{"compound": "Ni3Zn3GaAs", "space_group": "Amm2, No. 38", "system": "on the lattice of Ni3Zn3GaSb", "method": "PBEsol", "mean nearest-neighbor separation [Å]": 2.540, "mean As-site bond distance (CN = 12) [Å]": 2.688}
{"compound": "Ta2CN", "space_group": "P4/nmm, No. 129", "system": "+3% biaxial strain in the (100) plane, other dimensions held", "method": "PBE", "mean nearest-neighbor separation [Å]": 2.229, "shortest C–neighbor distance in the first coordination shell [Å]": 2.208, "longest C–neighbour distance in the first coordination sphere [Å]": 2.256}
{"compound": "Co3Ni2Si10", "space_group": "R-3m, No. 166", "system": "-2.4% biaxial strain in the (11-20) plane, other dimensions held", "method": "PBE", "mean density of states in a window of roughly ±0.4 eV centred on EF [states/eV per atom]": 0.223, "ΔE vs. the undeformed cell [meV/atom]": 19.87, "direction-averaged in-plane stress σip (positive for tension) [GPa]": -10.81}
{"compound": "HfMoTe4", "space_group": "Pmn21, No. 31", "method": "PBE+D3(BJ)", "density [g/cm³]": 8.444, "mean nearest-neighbor separation [Å]": 2.772, "a-axis length [Å]": 3.488, "unit-cell parameter b [Å]": 6.721, "c [Å]": 13.17, "mean Hf-site bond distance (CN = 8) [Å]": 2.920}
{"compound": "β-quartz germanium dioxide", "method": "rigid-ion Morse (force field)", "average volume per atom [Å3/atom]": 17.1, "measured": "GeO2 (P42/mnm): volume = 9.20 Å³/atom (diffraction)"}
{"compound": "BiSi3", "space_group": "Im-3m", "system": "+1% biaxial strain in the (001) plane", "method": "WC", "average volume per atom [Å3/atom]": 21.0}
{"compound": "ErNi4Ag", "space_group": "F-43m, No. 216", "system": "-1.5% biaxial strain in the (001) plane", "method": "PBEsol", "largest local magnetic moment (spin contribution) [μB]": 2.652, "direction-averaged in-plane stress σip (positive for tension) [GPa]": -3.748}
{"compound": "ordered Hf0.5Ti0.5Ge", "space_group": "Pmma, No. 51", "system": "+1.5% biaxial strain in the (001) plane", "method": "PW91", "mean density of states in a window of roughly ±0.2 eV centred on EF [states/eV per atom]": 0.512}
{"compound": "MnFe2Co", "space_group": "R-3m", "method": "MEAM (force field)", "elastic stiffness coefficient c44 [GPa]": 43.37, "Poisson's ratio νH in the Hill approximation": 0.362, "speed of sound (longitudinal, polycrystalline) [km/s]": 5.575, "polycrystalline transverse sound velocity [km/s]": 2.591, "Debye temperature from elastic constants [K]": 382.1}
{"compound": "cubic barium zirconate", "space_group": "Pm-3m, No. 221", "method": "GW (G0W0 from LDA)", "calculated bandgap [eV]": 4.91, "measured": "band gap = 4.8 eV (cubic perovskite, powder, UV-visible spectroscopy)"}
{"compound": "MnVSb2Br2", "space_group": "Pm, No. 6", "system": "on the lattice of MnVAs2Br2", "method": "PBEsol", "mean nearest-neighbor separation [Å]": 2.467, "mean Sb-site bond distance (CN = 3) [Å]": 2.545}
{"compound": "molybdenum diphosphide (MoP2)", "space_group": "Cmc21, No. 36", "system": "+3% shear strain between [100] and [010]", "method": "r²SCAN", "mean density of states in a window of roughly ±0.2 eV centred on EF [states/eV per atom]": 0.160, "ΔE vs. the undeformed cell [meV/atom]": 5.233, "shear stress σs [GPa]": 3.784}
{"compound": "Sn4ZrGe3", "space_group": "P3m1", "method": "HSE03", "remark": "doubtful: the step to a band edge, which was taken from another method's bands, may not hold here", "calculated direct band gap [eV]": 0.479}
{"compound": "ordered In0.2Ga0.8As0.2Sb0.8", "space_group": "R3m, No. 160", "system": "-1% biaxial strain in the (0001) plane", "method": "PET-OMat-S (machine-learned potential)", "ΔE vs. the undeformed cell [meV/atom]": 1.756, "direction-averaged in-plane stress σip (positive for tension) [GPa]": -0.959}
{"compound": "Pb3BPO3", "space_group": "P63/mmc", "method": "PBEsol", "density [g/cm³]": 8.297, "mean nearest-neighbor separation [Å]": 2.033, "a-axis length [Å]": 5.254, "c [Å]": 11.91, "mean first-shell distance at the Pb site [Å]": 2.594}
{"compound": "tin monoxide (SnO)", "system": "2D form, +2.4% uniaxial strain along a shortest lattice vector", "method": "HSEsol", "calculated bandgap [eV]": 3.85}
{"compound": "In2AlP2Sb", "space_group": "I-4m2, No. 119", "method": "r²SCAN", "frequency of the lowest Γ-point optical mode (negative values denote imaginary frequencies) [1/cm]": 48.21}
{"compound": "Na9Ga4", "space_group": "Cmcm, No. 63", "system": "+2% biaxial strain in the (001) plane", "method": "LDA", "remark": "doubtful", "mean density of states in a window of roughly ±0.4 eV centred on EF [states/eV per atom]": 0.394}
{"compound": "ordered In0.5Ga0.5S0.25Se0.75", "system": "2D form", "method": "PBE", "a-axis length [Å]": 3.900, "unit-cell parameter b [Å]": 6.751, "mean nearest-neighbor separation [Å]": 2.544, "thickness between the outermost atoms [Å]": 5.174}
{"compound": "La3YO6", "space_group": "R-3, No. 148", "method": "PBE", "average volume per atom [Å3/atom]": 17.7}
{"compound": "ScRuFe2O6", "space_group": "R3, No. 146", "method": "PBE", "remark": "doubtful", "E_f [eV/atom]": -1.66}
{"compound": "Sr2HfNbO6", "space_group": "I4/m, No. 87", "method": "PBEsol", "average volume per atom [Å3/atom]": 13.2}
{"compound": "ordered Ba0.5Ca0.5TiO3", "space_group": "P4/mmm, No. 123", "method": "PBEsol", "calculated direct band gap [eV]": 2.081}
{"compound": "magnesium silicon nitride (MgSiN2)", "space_group": "P3m1, No. 156", "method": "LDA", "calculated direct band gap [eV]": 1.411, "measured": "MgSiN2 (Pna21): smallest direct gap = 6.35 eV (film, optical transmittance)"}
{"compound": "HfZr2SnSe8", "space_group": "I-4, No. 82", "method": "PBE", "remark": "doubtful: it includes the strain energy of another functional's geometry", "E_f [eV/atom]": -0.89}
{"compound": "HgZn2Sn", "space_group": "F-43m", "method": "PBE", "average volume per atom [Å3/atom]": 20.6}
{"compound": "PtPd2NiSi4", "space_group": "Pm", "system": "+1% biaxial strain in the (010) plane", "method": "SevenNet-0 (machine-learned potential)", "average volume per atom [Å3/atom]": 14.5}
{"compound": "ordered Ge0.5Si0.5O2", "space_group": "C2221, No. 20", "system": "+2% uniaxial strain along [001]", "method": "PBEsol", "harmonic mean of the directional hole effective masses [mₑ]": 2.588, "ΔE vs. the undeformed cell [meV/atom]": 0.532, "σ (uniaxial, tension positive) [GPa]": 0.835}
{"compound": "ZrSnSe4", "space_group": "P-3m1, No. 164", "system": "+2.4% biaxial strain in the (0001) plane, other dimensions held", "method": "PBE+D3(BJ)", "ΔE vs. the undeformed cell [meV/atom]": 10.87, "direction-averaged in-plane stress σip (positive for tension) [GPa]": 2.947}
{"compound": "lonsdaleite germanium", "system": "+2.4% uniaxial strain along [11-20], other dimensions held", "method": "PBE", "ΔE vs. the undeformed cell [meV/atom]": 4.766, "σ (uniaxial, tension positive) [GPa]": 2.668}
{"compound": "FeCoB2", "space_group": "Pmc21, No. 26", "method": "PBEsol", "E_f [eV/atom]": -0.45}
{"compound": "scheelite lanthanum niobate", "method": "PBE", "remark": "doubtful", "electron effective mass [mₑ]": 3.40}